Simulation summary

formula	space group	case	measured	method	remark	result
In<sub>3</sub>GaP<sub>4</sub> (indium gallium phosphide)	P-43m	zinc-on-gallium substitution (ZnGa), 1 in 4	-	r²SCAN	doubtful	substitution energy 0.89 eV
yttrium niobate (YNbO<sub>4</sub>)	P2<sub>1</sub>	neutral vacant niobium site (VNb), 24-atom cell	-	revPBE	-	total spin magnetic moment of the cell 3 Bohr magnetons; maximum spin magnetic moment on a single atom 0.641 Bohr magnetons
WSTe	P-6m2	As substituting for S, 1 in 8	-	rev-vdW-DF2	-	unit cell dimension a 3.348 Å; cell length c 13.20 Å; average distance from the dopant site to its 3 nearest neighbors 2.579 Å; lattice volume change on a per-atom basis -0.217 %
Li<sub>2</sub>Si (lithium silicide)	R-3m	-	-	r²SCAN	-	mean density of states in a window of roughly ±0.4 eV centred on E<sub>F</sub> 0.177 states/eV per atom
GeSb<sub>2</sub>Se<sub>4</sub>	R3m	-	-	rSCAN	doubtful: it includes the strain energy of another functional's geometry	formation energy from the elements -0.21 eV per atom
B<sub>4</sub>N<sub>3</sub>P(010) slab	Cm	4.1 Å film	-	GGA-PBEsol	-	surface energy σ 1.19 J/m2
hafnium oxide (HfO<sub>2</sub>)	Pbca	(001)-oriented surface, 5.0 Å film	-	GGA-PBEsol	-	VBM depth below vacuum 7.35 eV
Ga<sub>2</sub>AlSb<sub>3</sub> (gallium aluminum antimonide)	Imm2	(100)-oriented surface, 4.4 Å film	-	CHGNet 0.3.0 (machine-learned potential)	-	surface energy σ 0.31 J/m2
HfZrO4	Pmmn	neutral O vacancy (site 2 of 4), 48-atom cell	-	HSE	-	calculated widest gap in the density of states around E<sub>F</sub> 3.438 eV; calculated electronic gap between occupied and empty levels 2.079 eV
Al<sub>5</sub>GaN<sub>6</sub> (aluminum gallium nitride)	P31m	-	-	GGA-PBEsol	-	formation energy from the elements -1.32 eV per atom
intermetallic NbMoAl<sub>10</sub>	P312	neutral vacant aluminum site (VAl) (site 5 of 5), 36-atom cell, from the pure elements	-	r²SCAN	-	formation energy E<sub>f</sub> 2.48 eV
VWS₄	Pmmn, orthorhombic	two-dimensional (2D) nanosheet, 2-layer slab	-	rev-vdW-DF2	-	electron work function 6.08 eV
Hf<sub>2</sub>SSe<sub>2</sub>Te	P3m1	chlorine-on-sulfur substitution (ClS), 11.1% Cl	-	rev-vdW-DF2	doubtful	mean density of states in a window of roughly ±0.4 eV centred on E<sub>F</sub> 0.210 states/eV per atom
anatase titanium dioxide	-	neutral vacant oxygen site (VO), 30-atom cell, O-rich	-	MACE-MPA-0+D3(BJ) (machine-learned potential)	-	formation energy E<sub>f</sub> 5.03 eV
SnGeSeTe	Pmc2<sub>1</sub>	2D sheet, 2 layers	-	rev-vdW-DF2	doubtful	EA 3.68 eV
Sb2SeTe2	R3m	sheet, 2 layers	-	PBE+D3(BJ)	doubtful	VBM depth below vacuum 4.44 eV
Ga<sub>2</sub>TeSe	Cm	-	GaTe0.5Se0.5 (alloy, monoclinic, C2/m): band gap 1.8 eV (nanostructure, photoluminescence)	GLLB-SC	-	calculated band gap 1.82 eV
LiNbO3-type lithium tantalate	-	nitrogen-on-oxygen substitution (NO), 16.7% N	-	r²SCAN	-	total spin magnetic moment of the cell 1 Bohr magnetons; maximum spin magnetic moment on a single atom 0.563 Bohr magnetons
zinc-blende copper(I) iodide	-	neutral vacant copper site (VCu), 32-atom cell	undoped CuI (F-43m): band gap 2.95 eV	GGA-PBE	-	calculated widest gap in the density of states around E<sub>F</sub> 1.341 eV; calculated electronic gap between occupied and empty levels 0.000 eV
zinc-blende InP	F-43m	(110) surface, 14.5 Å film	electron affinity 4.4 eV ((110) face, derived from the photoelectric threshold)	r²SCAN	-	EA 4.04 eV
wurtzite boron nitride(10-10) slab	-	19.9 Å film	bulk BN (h-BN, P63/mmc): band gap 6.1 eV	HSE06@PBE	-	calculated band gap 5.27 eV
4H-silicon carbide(10-10) slab	-	5.4 Å film, hydrogen-capped	-	HSE06@PBE	-	VBM depth below vacuum 5.72 eV
Zr2Sn2S7Se	P3m1	In substituting for Sn (site 2 of 2), 1 in 6	-	r²SCAN+D3(BJ)	-	unit cell dimension a 3.679 Å; cell length c 23.81 Å; average distance from the dopant site to its 6 nearest neighbors 2.619 Å; lattice volume change on a per-atom basis -0.213 %
TaNb2Al9	Immm	(001) surface, 11.5 Å film	-	r²SCAN	-	mean NN distance 2.692 Å; slab thickness d between the centres of the outermost atoms 9.580 Å; shortest interatomic contact 2.658 Å